DFT results

ZrNi2Si2 [I4/mmm]; MS1; electronic density of states near the Fermi level (within about 0.4 eV) 0.592 states/eV per atom
HfCoIn5 [P4/mmm], neutral In vacancy (12-fold site), 28-atom cell, from the pure elements; PBEsol; defect formation energy 0.26 eV
FeZrAs2 [P4/nmm]; LDA; electronic density of states near the Fermi level (within about 0.4 eV) 0.634 states/eV per atom
Mg2ZnO3 [Cmmm]; N12-SX; theoretical lowest direct bandgap 5.371 eV
Zr6FeCo5 [Cmmm]; r²SCAN+rVV10; magnetic moment 0.44 Bohr magnetons per atom
Ta7Se12 [C2/m]; rVV10; bulk modulus B 61 GPa
Pt2Co2SiGe [P4mm]; LDA; electronic density of states near the Fermi level (within about 0.4 eV) 0.903 states/eV per atom; maximum local spin moment 0.000 μ_B; degree of spin polarisation around EF -16.03 %
infinite-layer SrCuO2 [P4/mmm], Ba substituting for Sr, 1 in 8; r2SCAN; electronic density of states near the Fermi level (within about 0.4 eV) 0.183 states/eV per atom
PtS [P42/mmc], Sc substituting for Pt, 1 in 16; optB86b-vdW; theoretical largest gap near EF 0.423 eV; theoretical energy separation between the highest filled and lowest empty states 0.000 eV [experiment: undoped PtS (P42/mmc): optical gap = 0.8 eV (298 K)]
Au4Cu2LiZn2 [C2/m]; WC; theoretical bandgap 0.00 eV
Na3Mg2BiO6 [C2/m], neutral Li interstitial (Li_i), 36-atom cell; r2SCAN; net spin magnetisation per cell 0.997 μ_B; maximum local spin moment 0.149 μ_B
rutile SnO2, Ge atom occupying an O lattice site (Ge_O), 25% Ge; mTASK (remark: doubtful); index of refraction at 589 nm 2.521
Hf2Sb [I4/mmm], (001) surface, 4.7 Å film; HSEsol; work function φ 3.62 eV
In2Ga3As3Sb2 [Imm2], (100) surface, 4.2 Å film; HSE06; IP 5.41 eV
Hf3Zn2In [P4/mmm]; r²SCAN+rVV10; average volume per atom 18.7 Å³/atom
RbK2OsO4 [I-4m2], (100) surface, 6.3 Å film; WC; IP 2.67 eV
Ga7Te10 [R32], Cu atom occupying a Ga lattice site (Cu_Ga) (site 2 of 3), 1 in 14; LDA; theoretical largest gap near EF 0.922 eV; theoretical energy separation between the highest filled and lowest empty states 0.922 eV
BeCd3S2Te2 [R3m], (11-20) surface, 8.4 Å film; HSE12; IP 6.25 eV
Si3C [Cmcm]; PBEsol; average volume per atom 14.7 Å³/atom
Pt3Cu4Sn [P-1]; r2SCAN; unit cell dimension a 3.903 Å; cell parameter along the b axis 4.670 Å; lattice constant c 7.143 Å; crystallographic density Dx 14.08 g/cc; ⟨dNN⟩ 2.636 Å; mean interatomic distance between tin and its 12 nearest neighbouring atoms 2.737 Å
Zr2TiNb3N6 [P3m1], neutral N-site vacancy (V_N) (site 5 of 6), 48-atom cell, from the pure elements; r2SCAN; defect formation energy 2.95 eV
BiTeCl [P63mc], 2D sheet, 3 layers; PBEsol; theoretical lowest direct bandgap 0.347 eV [experiment: BiTeCl (P63mc): band gap = 0.77 eV (an absorption edge that doping may raise slightly, at 5 K, by infrared transmission, on thin flakes)]
Pt3B2 [R-3c], (10-10) surface, 6.8 Å film; r2SCAN; specific surface energy 1.83 J m⁻²
Pd3AuBi2Sb6 [R-3], (0001) surface, 7.4 Å film; OFR2; work function φ 3.95 eV
Rb2ThSnS4 [P2/m]; optB86b-vdW; theoretical largest gap near EF 1.494 eV; theoretical energy separation between the highest filled and lowest empty states 1.494 eV
La2ZnGe [Fm-3m], neutral H interstitial (H_i), 32-atom cell; r2SCAN; largest displacement of a host atom 0.365 Å
Hf6CN5 [Cmmm]; WC; theoretical bandgap 0.00 eV
CaLa2SnN [P4/mmm], neutral La-site vacancy (V_La), 30-atom cell, from the pure elements; PET-MAD-S 1.6 (machine-learned potential); defect formation energy 1.03 eV
Hf2NiSi3 [Fmmm]; LDA; electronic density of states near the Fermi level (within about 0.4 eV) 0.265 states/eV per atom
In3N2P [P1], neutral N self-interstitial (N_i), 24-atom cell; r2SCAN; largest displacement of a host atom 0.638 Å
HfS2, Te atom occupying a S lattice site (Te_S) in a sheet, 1 in 24; MGGAC; IP 6.92 eV
CaMg6Y [P4/mmm], neutral Y on the Ca site (Y_Ca), 32-atom cell; r2SCAN; mean outward displacement of first-shell atoms from the defect site -0.036 Å; largest displacement of a host atom 0.039 Å